{"formula": "V2RhGe", "sg": "P21/m", "xc": "r²SCAN", "volume per atom [Å³ per atom]": 13.7}
{"formula": "GdMgPd", "sg": "P-62m", "xc": "r²SCAN", "volume per atom [Å³ per atom]": 22.0, "expt.": "volume 21.88 Å³/atom (diffraction)"}
{"formula": "C6H12N2S2", "sg": "P21/c", "xc": "r²SCAN+rVV10", "volume per atom [Å³ per atom]": 8.9, "expt.": "volume 9.41 Å³/atom (293 K, diffraction)"}
{"formula": "KLiFeCl4", "sg": "P21", "xc": "r²SCAN+U+rVV10", "volume per atom [Å³ per atom]": 22.8}